## zinc monoxide (space group No. 123), (001) biaxial strain, ε = -2.4%
HSE06 results
remark: doubtful: the step to a band edge, which was taken from another method's bands, may not hold here
calculated bandgap energy: 1.29 eV
observed: unstrained ZnO (P63mc): band gap 3.37 eV (300 K)

## BaSrHf2O6 (space group P4/mmm), on the lattice of BaSrTi2O6
PET-OMAD-S (machine-learned potential) results
C$_{44}$: 89.53 GPa
VRH Poisson's ratio: 0.307
v$_{L}$ (polycrystal): 7.227 km/s
transverse sound velocity v$_{t}$ of the polycrystalline aggregate: 3.817 km/s
elastic Debye temperature θ$_{D}$: 552.4 K

## BaSrHfNbO6 (space group P42/mmc)
PBE results
mass density: 6.996 g/cc
mean nearest-neighbor separation: 2.218 Å
lattice parameter a: 5.837 Å
lattice parameter c: 8.254 Å

## Al$_{12}$Sb$_{3}$PAs$_{8}$ (space group No. 8), (001) biaxial strain, ε = +1%
PBE results
calculated bandgap energy: 1.21 eV

## NiCoRuSi$_{6}$ (space group No. 44)
r²SCAN results
electronic density of states near the Fermi level (within about 0.2 eV): 0.313 states/eV per atom

## cubic strontium difluoride, (110) biaxial strain, ε = -1.6%
PBEsol results
volume: 15.7 Å^3/atom
observed: unstrained SrF2 (Fm-3m): volume 16.26 Å³/atom (diffraction)

## Nb$_{2}$TiHfN$_{4}$ (space group No. 10), uniaxial [001] strain of -1%
LAK results
electronic density of states near the Fermi level (within about 0.2 eV): 0.390 states/eV per atom
E$_{strain}$: 1.464 meV per atom
applied uniaxial stress (σ > 0 for tension): -3.566 GPa

## MgHgSeTe (space group No. 25)
PET-OMat-S (machine-learned potential) results
remark: without LO-TO splitting
maximum zone-center phonon frequency (no LO-TO splitting): 258 cm-1

## germanium-I, at 1.5 gigapascals
PET-OMAD-S (machine-learned potential) results
G$_{Hill}$: 39.00 GPa
Young's modulus (Voigt–Reuss–Hill average): 98.84 GPa
C$_{11}$: 107.7 GPa
C$_{12}$: 52.24 GPa
C$_{44}$: 49.05 GPa
VRH Poisson's ratio: 0.267
observed: Ge (Fd-3m): C44 67.1 GPa (at room temperature, by ultrasonic waves, on a single crystal); Ge (Fd-3m) at ambient pressure: shear modulus 52 GPa (300 K, sqrt(C44(C11-C12)/2) from single-crystal constants), Young's modulus 132 GPa, C11 128.35 GPa (single crystal, 298 K), C12 47.9 GPa (single crystal, 293 K, ultrasonic), Poisson's ratio 0.207 (isotropic average of measured elastic constants)

## AlGa$_{5}$N$_{6}$ (space group No. 157)
HSE06@PBE results
calculated smallest valence-to-conduction band gap at the same k-point: 3.602 eV

## MgZn2 (space group C2/c)
PET-OMAD-S (machine-learned potential) results
volume: 16.0 Å^3/atom
observed: MgZn2 (P63/mmc): volume 16.23 Å³/atom (diffraction)

## BVO$_{4}$ (space group No. 65), at 15 gigapascals
PBEsol results
lattice parameter a: 5.824 Å
unit-cell parameter b: 6.095 Å
lattice parameter c: 2.534 Å
mass density: 4.643 g/cc
mean nearest-neighbor separation: 1.708 Å

## ThAu2 (space group P6/mmm), at 4.5 GPa
PBEsol results
electronic density of states near the Fermi level (within about 0.2 eV): 0.592 states/eV per atom
average Fermi velocity: 5.063 10⁵ m/s

## tetragonal barium titanium oxide (space group No. 99)
rigid-ion Morse (force field) results
remark: doubtful; without LO-TO splitting
maximum zone-center phonon frequency (no LO-TO splitting): 644 cm-1
observed: highest zone-centre phonon 520 cm⁻¹ (tetragonal perovskite, powder, 300 K, Raman spectroscopy)

## AuInS$_{3}$ (space group No. 15)
r²SCAN results
hole conductivity effective mass (directional harmonic mean): 1.713 m_0

## Co$_{3}$Fe$_{3}$Mn$_{2}$ (space group No. 25), uniaxial [100] strain of +1.2%
PBEsol results
remark: doubtful
lattice parameter a: 2.462 Å
unit-cell parameter b: 7.770 Å
lattice parameter c: 4.214 Å
mass density: 9.358 g/cc
mean nearest-neighbor separation: 2.388 Å
minimum distance from Fe to its nearest neighbors: 2.377 Å

## HgCdSSe (space group No. 25), (001) biaxial strain, ε = +3.6%
PBE results
E$_{strain}$: 8.358 meV per atom
half-trace of the in-plane stress tensor (compression negative): 1.352 GPa

## dhcp aluminium (space group No. 194), (0001) biaxial strain, ε = +2%
revPBE results
remark: without LO-TO splitting
maximum zone-center phonon frequency (no LO-TO splitting): 320 cm-1

## ZnMg$_{3}$O$_{4}$ (space group No. 166)
revPBE results
remark: doubtful: it includes the strain energy of another functional's geometry
E$_{f}$: -2.19 eV/atom

## AlCrTiC (space group No. 164), (0001) biaxial strain, ε = +1%
PET-MAD-S 1.6 (machine-learned potential) results
E$_{strain}$: 1.713 meV per atom
half-trace of the in-plane stress tensor (compression negative): 2.170 GPa

## WTaS$_{4}$, sheet, uniaxially strained in-plane by +1.5%, normal to a shortest lattice vector
PBE results
electronic density of states near the Fermi level (within about 0.2 eV): 0.400 states/eV per atom
E$_{strain}$: 2.539 meV per atom
uniaxial stress (tension positive): 1.813 N/m

## titanium orthosilicate (space group No. 3), uniaxially strained by +2.25% along [010], zero transverse strain
r²SCAN results
mean nearest-neighbor separation: 1.673 Å
minimum distance from Ti to its nearest neighbors: 1.804 Å
longest Ti–neighbour distance in the first coordination sphere: 1.823 Å

## Zr3Ge3Si6N16 (space group P1)
HSE06@PBE results
calculated smallest valence-to-conduction band gap at the same k-point: 4.199 eV

## rock-salt KBr (space group Fm-3m)
PBE results
conduction-band effective mass: 0.38 m_0
observed: electron mass 0.7 m_e (polaron, cyclotron resonance)